Computed values

Compound  Space group  Functional  F ion's valence in the Hubbard-I limit  Energy to bring an electron from the filled bands into the f shell, in the Hubbard-I limit [eV]
Sm3ThAs4  Cmmm, no. 65  the Hubbard-I limit (on PBEsol, with multiplets scaled to measurement)  3  1.9
BaSm4Si3O12Se  P63, no. 173  the Hubbard-I limit (on PBEsol, with multiplets scaled to measurement)  3  3.7
BaNpO3  Pm-3m, no. 221  the Hubbard-I limit (on PBEsol, with multiplets scaled as the lanthanides' are)  4  1.6
PrBi7Zr6O24  P1, no. 1  the Hubbard-I limit (on PBEsol, with multiplets scaled to measurement)  3  5.2